Computed values

Crystal; Symmetry; Case; experiment; Theory; Remark; Result
BaMn2O3; Cmmm; -; BaMn2O3 (monoclinic low-temperature antiferromagnetic phase, C2/m): ordered moment = 4.7 μB (for Mn, neutron powder diffraction); LDA+U; -; "electronic DOS in a window of about ±0.2 eV centered on the Fermi energy 0.322 states/eV per atom; spin polarization P close to the Fermi level 6.22 %; maximum site-projected spin moment 4.127 μ_B"
CuSe; P63mc; -; -; vdW-DF-cx; -; "electronic DOS in a window of about ±0.2 eV centered on the Fermi energy 0.766 states/eV per atom; Fermi-surface average of vF 4.649 10⁵ m/s; relative energy vs. the P63/mmc polymorph 23.01 meV atom⁻¹"
LiMgSn intermetallic; P6₃/mmc; -; -; revPBE+D3(BJ); -; electronic DOS in a window of about ±0.2 eV centered on the Fermi energy 0.399 states/eV per atom
Ni₃Ag₃Al₂ intermetallic; Pmm2; +2% equibiaxial strain in (001), other strain components zero; -; DFT (LDA); -; "electronic DOS in a window of about ±0.2 eV centered on the Fermi energy 0.556 states/eV per atom; strain energy per atom 11.61 meV atom⁻¹; average in-plane stress (tensile positive) 6.630 GPa"
SrPdGa3; Cmcm; +3% uniaxial strain along [100]; -; DFT (LDA); -; electronic DOS in a window of about ±0.2 eV centered on the Fermi energy 0.311 states/eV per atom
CuSbF4; Cmmm; at 8 GPa; -; DFT-PBEsol; doubtful; electronic DOS in a window of about ±0.2 eV centered on the Fermi energy 0.472 states/eV per atom
AgCuPt; P3m1; -; -; DFT-PBEsol; -; "electronic DOS in a window of about ±0.2 eV centered on the Fermi energy 0.355 states/eV per atom; Fermi-surface average of vF 8.611 10⁵ m/s; Drude ħω_p (rms average over x, y and z) 7.012 eV; bare in-plane plasma frequency ωp,ab 7.466 eV; unscreened plasma frequency along c 6.001 eV; orientationally averaged ρλ figure of merit 8.862 10⁻¹⁶ Ω m²"
hexagonal Sb₂Te; P3̄m1; (0001) biaxial strain, ε = -1%; -; revPBE; doubtful; electronic DOS in a window of about ±0.2 eV centered on the Fermi energy 0.098 states/eV per atom
hafnium molybdenum nitride (HfMoN₂); P6̄m2; -; -; DFT-PBE; -; electronic DOS in a window of about ±0.2 eV centered on the Fermi energy 0.636 states/eV per atom
B₂C₂InMg; Pmm2; -; -; DFT (LDA); -; electronic DOS in a window of about ±0.2 eV centered on the Fermi energy 0.174 states/eV per atom
AuI₆Rb₂Sb; P4/mmm; -; -; MS2; doubtful; electronic DOS in a window of about ±0.2 eV centered on the Fermi energy 0.195 states/eV per atom
C15 MgZn2; Fd-3m; -; -; MS2; -; electronic DOS in a window of about ±0.2 eV centered on the Fermi energy 0.232 states/eV per atom
RuPtPdNi intermetallic; Pmmm; [001]–[010] shear strain: +1.5%; -; PW91; -; "electronic DOS in a window of about ±0.2 eV centered on the Fermi energy 1.635 states/eV per atom; strain energy per atom 1.182 meV atom⁻¹; shear stress 1.807 GPa"
NbTiCSi; P4/mmm; -; -; DFT (r2SCAN); -; "electronic DOS in a window of about ±0.2 eV centered on the Fermi energy 0.429 states/eV per atom; Fermi-surface average of vF 5.234 10⁵ m/s"
manganese platinum silver germanide (MnPtAgGe); F4̄3m; -; -; DFT-PBE; -; "electronic DOS in a window of about ±0.2 eV centered on the Fermi energy 0.338 states/eV per atom; Fermi-surface average of vF 6.101 10⁵ m/s; spin polarization P close to the Fermi level 1.09 %; maximum site-projected spin moment 4.172 μ_B"
MnP-type NiSi; Pnma; at p = 2 GPa; NiSi (Pnma) at ambient pressure: melting point = 996 °C, or 1269 K; DFT (r2SCAN); -; "electronic DOS in a window of about ±0.2 eV centered on the Fermi energy 0.256 states/eV per atom; temperature of fusion (T_fus) 1326 K"